First-principles data

Hf3Nb5N8 in No. 42 / LAK (remark: doubtful: the average over energy may be far from the value at the Fermi level itself, and can even change the other way) / electronic density of states near the Fermi level (within about 0.4 eV) 0.322 states/eV per atom
IrCo2RuSi4 in No. 6 / MACE-MPA-0 (machine-learned potential) / formation energy -0.57 eV/atom
WCrO6 in No. 129 / DFT-PBE / average volume per atom 15.2 Å³/atom
cubic CsCdCl3, +2% biaxial strain in the (001) plane / DFT-PBEsol / frequency of the lowest Γ-point optical mode (negative values denote imaginary frequencies) 46.31 1/cm / average high-frequency dielectric constant 3.547 / directionally averaged long-wavelength refractive index 1.883 / optical birefringence (extraordinary minus ordinary) 0.003; vs measured: unstrained CsCdCl3 (P63/mmc): refractive index 1.75 (at 589 nm, along c, grain immersion in white light)
V4Bi2O9 in No. 55 / DFT-r2SCAN / highest spin magnetic moment among all atomic sites 1.940 Bohr magnetons
HgCuH2O2 in No. 115 / DFT (LDA) (remark: doubtful: it includes the strain energy of another functional's geometry) / formation energy -0.46 eV/atom
wurtzite InSb / PET-MAD-S 1.6+D3(BJ) (machine-learned potential) / elastic stiffness c44 16.38 GPa / Poisson's ratio (Hill) 0.304 / Vickers hardness HV from an empirical formula 3.067 GPa / polycrystalline longitudinal elastic wave velocity vl 3.556 km s⁻¹ / shear sound speed (polycrystalline) 1.886 km s⁻¹ / θD from the mean sound velocity 193.0 K; vs measured: InSb (F-43m): Poisson's ratio 0.298 (isotropic average of measured elastic constants), longitudinal speed of sound 3.59 km/s (293 K), transverse speed of sound 1.91 km/s (293 K); InSb (zinc blende, F-43m): microindentation hardness 225 kgf/mm² (20 g load, PMT-3 microhardness tester); InSb (zincblende, F-43m): Debye temperature 200 K (0 K)
Si2GeC in No. 156 / DFT-PBE / total density of states (TDOS) at EF 0.257 states/eV per atom / average vF 5.135 10⁵ m/s
RbInZr2O6 in No. 121, at 4 GPa / revPBE / frequency of the lowest Γ-point optical mode (negative values denote imaginary frequencies) -139.3 1/cm
4H-ZnSe in No. 186, +3.6% biaxial strain in the (0001) plane / WC / calculated band gap 0.90 eV; vs measured: unstrained ZnSe (F-43m): band gap 2.8 eV (bulk)
cubic SrTiO3 in Pm-3m / B3LYP / calculated band gap 3.69 eV; vs measured: band gap 3.2 eV (298 K)
RuNbO4 in Cmmm / DFT-r2SCAN / electronic density of states near the Fermi level (within about 0.2 eV) 0.529 states/eV per atom / spin polarization near EF -67.67 % / highest spin magnetic moment among all atomic sites 0.864 Bohr magnetons
LiLaRu2O6 in No. 123 / DFT-PBE / average volume per atom 12.1 Å³/atom
Cu2PbO2 in No. 15, -2.25% biaxial strain in the (001) plane, other dimensions held / DFT-PBE / strain energy 7.679 meV atom⁻¹ / average in-plane stress (tensile positive) -2.880 GPa
Al3As2Sb in P3m1 / DFT-PBE / electron effective mass m* 0.11 m_e
BaSrHf2O6 in P4/mmm, +2% biaxial strain in the (001) plane / DFT-PBE (remark: doubtful) / hole conductivity effective mass (directional harmonic mean) 1.304 m_e / strain energy 12.33 meV atom⁻¹
ordered Sn0.25Ge0.375Si0.375 in No. 156 / DFT-r2SCAN / average volume per atom 24.6 Å³/atom
Ti4Pt3NiGe4 in No. 160, -1.5% biaxial strain in the (0001) plane / DFT-r2SCAN / average volume per atom 16.6 Å³/atom
ordered Hf0.5Zr1.5Au3In3 in No. 121, -0.8% biaxial strain in the (001) plane / PET-OMat-S (machine-learned potential) / strain energy 0.776 meV atom⁻¹ / average in-plane stress (tensile positive) -0.819 GPa
BAs in P63/mmc / rev-vdW-DF2 / D_calc 3.909 g/cm³ / average distance from each atom to its closest neighbor 1.956 angstrom / lattice constant a 3.388 angstrom / c-axis lattice parameter 7.325 angstrom / mean distance between the arsenic site and the 3 closest atoms 1.956 angstrom; vs measured: BAs (F-43m): density 5.22 g/cm³
Pt4IrAl3 in No. 156 / MACE-MPA-0 (machine-learned potential) / frequency of the lowest Γ-point optical mode (negative values denote imaginary frequencies) 36.39 1/cm
Ge2BiSb3Te8, sheet, +1.5% biaxial strain in its plane / MACE-MPA-0 (machine-learned potential) / strain energy 2.683 meV atom⁻¹ / avg. in-plane σ2D (tension > 0) 1.208 N/m
o-HfO2 in No. 29, +3% biaxial strain in the (001) plane, other dimensions held / DFT (LDA) / hole conductivity effective mass (directional harmonic mean) 1.880 m_e
CuInSn2O6 in No. 25, +2.4% uniaxial strain along [001], other dimensions held / DFT-PBEsol / magnetic moment 0.03 μB/atom
Li2ZnOSe in No. 123, +2.4% uniaxial strain along [100] / PBE0 (remark: doubtful: the step to a band edge, which was taken from another method's bands, may not hold here) / calculated direct band gap 2.054 eV
Fe3Co3Pd2Ni4 in No. 8 / EAM (force field) / frequency of the lowest Γ-point optical mode (negative values denote imaginary frequencies) 73.95 1/cm
PtCoSi in No. 216 / DFT-PBE / elastic stiffness c44 55.80 GPa / Poisson's ratio (Hill) 0.338 / polycrystalline longitudinal elastic wave velocity vl 5.157 km s⁻¹ / shear sound speed (polycrystalline) 2.552 km s⁻¹ / θD from the mean sound velocity 354.4 K
Ag5FCl4 in No. 139, +3% biaxial strain in the (100) plane / DFT (LDA) / calculated band gap 0.00 eV
CoNiCu in No. 107 / DFT-PBEsol / lattice constant a 2.464 angstrom / c-axis lattice parameter 10.58 angstrom / D_calc 9.366 g/cm³ / average distance from each atom to its closest neighbor 2.427 angstrom / minimum first-shell distance around Co 2.408 angstrom / longest Co bond length in the first coordination shell 2.519 angstrom
GeSc2Te4, freestanding sheet, +2.4% uniaxial strain along a shortest lattice vector, other dimensions held / WC / hole conductivity effective mass (directional harmonic mean) 0.229 m_e
NaTlO in No. 186, -0.5% biaxial strain in the (0001) plane / DFT-PBEsol / hole conductivity effective mass (directional harmonic mean) 1.505 m_e / strain energy 0.406 meV atom⁻¹ / average in-plane stress (tensile positive) -0.465 GPa
MgFeAs2O7 in No. 5 / PBE+U / highest spin magnetic moment among all atomic sites 3.770 Bohr magnetons